First-principles data

According to PBEsol, V_N^0 (site 2 of 4) in Ge3N4 (P31c) (28-atom simulation cell, N-rich chemical potentials) has a defect formation energy of 2.83 eV. According to LDA, V_P^0 (site 2 of 2) in Ti2P (P-62m) (27-atom simulation cell, P-rich chemical potentials) (remark: doubtful: it includes the strain energy of another functional's geometry) has a defect formation energy of 4.61 eV. According to PBEsol, beta-Nb2C has a density of 7.998 g/cm³, a mean distance to the nearest neighbour of 2.168 Å, a lattice constant a of 5.378 Å, a lattice constant c of 4.919 Å and a mean distance from C to its 6 nearest neighbours of 2.174 Å. When it is measured, a = 5.417, c = 4.972 Å (hexagonal). When Nb2C (Fe2N type, P63/mmc) is measured, the density is 7800 kg/m³. According to MACE-MPA-0 (machine-learned potential), SnSiGe2 (P-4m2) has a volume of 25.0 Å³ per atom. According to r2SCAN+D4, alpha-GaLiO2 has a calculated band gap of 4.76 eV. When GaLiO2 (Pna21) is measured, the band gap is 5.2 eV. According to HSEsol, the (110) facet of B3 AlP (5.8 Å thick film) has a calculated band gap of 1.06 eV. When bulk AlP (F-43m) is measured, the band gap is 2.5 eV. According to PBEsol, the (100) facet of ZnCd2S2Se (I-4m2) (8.1 Å thick film) has a mean distance to the nearest neighbour of 2.409 Å, a distance between the film's outermost nuclei of 6.693 Å and a shortest distance between two atoms of 2.279 Å. According to HSE06@PBE, the (11-20) facet of Al2BAs3 (P3m1) (5.7 Å thick film) (remark: doubtful: the step to a band edge, which was taken from another method's bands, may not hold here) has an ionization potential of 4.96 eV. According to PBE, Al4NiCu3 (Im-3m) has a density of states within about 0.4 eV of the Fermi level of 0.231 states/eV per atom and an energy of mixing from NiAl and CuAl in the Pm-3m structure of -25.48 meV/atom. According to r²SCAN, Ga2In4AsP5 (Cm) has a volume of 24.2 Å³ per atom. According to PBEsol, the (11-20) facet of θ-TaN (4.4 Å thick film) has a work function of 4.23 eV. As measured, TaN (phase not stated) has a work function of 4.3 eV (film, approximate, gate metal). According to PBEsol, Cs3BrI2 (Cmmm) has an energy of formation of -1.78 eV per atom. According to PW91, Sn3Au (P4/mmm) has a calculated band gap of 0.00 eV. According to PBEsol, 8H-ZnS has a lattice constant a of 3.788 Å and a lattice constant c of 24.77 Å. As measured, it has a = 3.82, c = 24.96 Å (8H). According to r²SCAN, S_F in Ta2F (Fmmm) (substitution level 1/12) has a density of states within about 0.4 eV of the Fermi level of 0.615 states/eV per atom. At the HSE06 level, GeSi15 (Amm2) shows a calculated widest gap near the Fermi level of 1.129 eV and a calculated gap between filled and empty levels of 1.129 eV. At the PBEsol level, the (111) facet of L12 Ag3Mg (9.4 Å thick film) shows a surface energy of 0.99 J/m². At the r²SCAN level, Hf_Zr in Zr2N (P4_2/mnm) (substitution level 1/16) shows a substitution energy of 0.01 eV. At the PET-OMat-S+D3(BJ) (machine-learned potential) level, Sn3HfS8 (C2/m) shows an energy of formation of -0.81 eV per atom. At the r²SCAN level, B3P2N (Cmc21) (remark: doubtful: it includes the strain energy of another functional's geometry) shows an energy of formation of -0.44 eV per atom. According to PBE, N_C in MAX-phase GaMo2C (12.5% N doping) has a density of states within about 0.4 eV of the Fermi level of 0.586 states/eV per atom. At the PW91 level, the (001) facet of MoW2 (Fmmm) (20.0 Å thick film) shows a density of states within about 0.2 eV of the Fermi level of 0.638 states/eV per atom. At the MACE-MPA-0 (machine-learned potential) level, Ti5NiBPb2 (Amm2) shows a shear modulus (Hill average) of 45.60 GPa, a Young's modulus (Hill average) of 120.6 GPa, a highest zone-centre vibration of the computed cell of 452.1 cm⁻¹, a Poisson's ratio (Hill average) of 0.322, a longitudinal speed of sound in a polycrystal of 4.663 km/s and a transverse speed of sound in a polycrystal of 2.390 km/s. At the HSE06 level, the (001) facet of alpha-cristobalite SiO2 (P4_12_12) (7.0 Å thick film) shows an electron affinity of 3.97 eV. Experiment gives SiO2 (amorphous) an electron affinity of 0.9 eV (298 K). At the PBE level, the (110) surface of FeCoPd2 (Pmmm) (4.4 Å film) shows a surface energy of 1.55 J/m². According to PBE, AuMg5 (R32) has a lattice constant a of 5.347 Å, a lattice constant c of 14.81 Å, a density of 4.326 g/cm³, a mean distance to the nearest neighbour of 3.036 Å and a shortest distance between two atoms of 3.026 Å. At the PBE+D3 level, LiAgS (F-43m) shows a shear modulus (Hill average) of 17.05 GPa, a Young's modulus (Hill average) of 46.62 GPa, an elastic constant C11 of 82.87 GPa, an elastic constant C12 of 46.32 GPa, an elastic constant C44 of 16.28 GPa and a Poisson's ratio (Hill average) of 0.367. At the PBE level, Au_Co in Co4MoTa (F-43m) (substitution level 1/16) shows a density of states within about 0.4 eV of the Fermi level of 1.505 states/eV per atom. At the B3LYP level, an isolated sheet of MoV2O8 (Cm) (2-layer stack) shows a calculated band gap of 2.20 eV. At the PBE level, the (100) facet of VWO4 (Cmmm) (10.0 Å thick film) shows a density of states within about 0.2 eV of the Fermi level of 0.420 states/eV per atom and a spin polarisation near the Fermi level of 58.10 %. At the PBE level, the (110) facet of zinc-blende GaN (4.8 Å thick film) shows an ionization potential of 5.57 eV. When GaN (P63mc) is measured, the ionisation energy is 7.5 eV (p-type; sum of electron affinity and band gap). According to r²SCAN, the (010) facet of BaCsI3 (Pnma) (7.9 Å thick film) has a mean distance to the nearest neighbour of 3.465 Å, a distance between the film's outermost nuclei of 6.563 Å and a shortest distance between two atoms of 3.295 Å.